Computed values

crystal & symmetry & system & measured & theory & volume [Å³ per atom] \\
\hline
Ga2AlAs3 & Cc & - & - & GGA-PBE & 23.8 \\
As$_{2}$B$_{5}$P$_{3}$ & R3m & biaxially strained by +1% in the (0001) plane & - & GFN1-xTB (tight binding) & 12.6 \\
PbTi2SiO6 & P4mm & - & - & MACE-MPA-0 (machine-learned potential) & 14.3 \\
Cd$_{3}$MgS$_{2}$Se$_{2}$ & P3m1 & - & - & PBEsol+D3 & 25.1 \\
ordered ZnS$_{0.5}$Se$_{0.5}$ & P$\bar{4}$m2 & - & - & Stillinger-Weber (force field) & 21.5 \\
Te & Pm-3m & at 4.5 GPa & Te (P3121) at ambient pressure: volume = 33.99 Å³/atom (diffraction) & LDA & 28.6 \\
zinc silicon nitride & R3m & biaxially strained by -3% in the (10$\bar{1}$0) plane & - & r2SCAN+rVV10 & 10.0 \\
Cd$_{2}$STe$_{2}$Zn & Imm2 & biaxially strained by +2% in the (001) plane & - & LDA & 27.7 \\
zinc-blende GaAs & F-43m & - & volume = 22.59 Å³/atom (diffraction) & GGA-PBE & 23.7 \\
potassium gold rhenium oxide KAuRe$_{2}$O$_{8}$ & I$\bar{4}$ & - & - & GGA-PBEsol & 14.9 \\
Ti-Ta-Al compound TiTaAl$_{2}$ & P4/mmm & - & - & PET-OMat-S (machine-learned potential) & 16.5 \\
potassium magnesium phosphide KMgP & P4/nmm & biaxially strained by -1.5% in the (110) plane & - & GGA-PBEsol & 23.9 \\
LiF & F-43m & - & LiF (Fm-3m): volume = 8.17 Å³/atom (diffraction) & LDA & 9.3 \\
Al$_{3}$AsP$_{2}$ & P3m1 & biaxially strained by -2.4% in the (0001) plane & - & GGA-PBEsol & 20.5 \\
Cu-Pt-In-Pb compound CuPtInPb & F$\bar{4}$3m & - & - & GGA-PBEsol & 18.7 \\
K$_{2}$O$_{6}$SbTa & P4/mmm & under uniaxial strain of +1% in the [110] direction & - & r²SCAN & 12.7 \\
MgCdZn2O4 & Pm & - & - & PET-OMAD-S (machine-learned potential) & 12.8 \\
CdPbSSe & R3m & - & - & vdW-DF-C09 & 24.4 \\
chromium mononitride & P6$_{3}$/mmc & - & CrN (Fm-3m): volume = 8.92 Å³/atom (diffraction) & GGA-PBEsol & 7.9 \\
ordered In$_{0.25}$Ga$_{0.75}$N & P3m1 & under uniaxial strain of -0.8% in the [0001] direction & - & MACE-MPA-0 (machine-learned potential) & 12.6 \\
WMo2VS8 & P3m1 & +3% biaxial strain in the (0001) plane & - & PBE+D3(BJ) & 18.0 \\
InGaSb2 & P3m1 & -3% biaxial strain in the (0001) plane & - & PW91 & 31.4 \\
h-BN & P63/mmc & -2.4% biaxial strain in the (0001) plane & unstrained BN (P63/mmc): volume = 9.04 Å³/atom (diffraction) & vdW-DF-cx & 8.2 \\
ordered Cd$_{0.75}$Hg$_{0.25}$Se & P$\bar{4}$3m & - & - & LDA & 27.7 \\
kesterite Cu$_{2}$MgS$_{4}$Sn & - & - & - & GGA-PBE & 21.2 \\
cadmium mercury zinc telluride Cd$_{2}$Hg$_{2}$ZnTe$_{5}$ & R3m & biaxially strained by +0.75% in the (0001) plane & - & GGA-PBE & 35.5 \\
Zn2SbI & P-6m2 & - & - & PET-OMAD-S (machine-learned potential) & 24.5 \\
β-Al$_{2}$Ca$_{3}$N$_{4}$ & - & under uniaxial strain of +2% in the [001] direction & unstrained Al2Ca3N4 (C2/c): volume = 13.42 Å³/atom (293 K, diffraction) & GGA-PBE & 13.7 \\
NbOS & Cmmm & - & - & GGA-PBEsol & 15.2 \\
C15 HfZn2 & Fd-3m & - & volume = 16.34 Å³/atom (diffraction) & MACE-MPA-0 (machine-learned potential) & 16.4 \\
NbWMo2Ge8 & Pmmm & +2% uniaxial strain along [100] & - & GGA-PBEsol & 15.3 \\
niobium diarsenide & Pa$\bar{3}$ & - & NbAs2 (C2/m): volume = 18.01 Å³/atom (295 K, diffraction) & GGA-PBEsol & 20.8 \\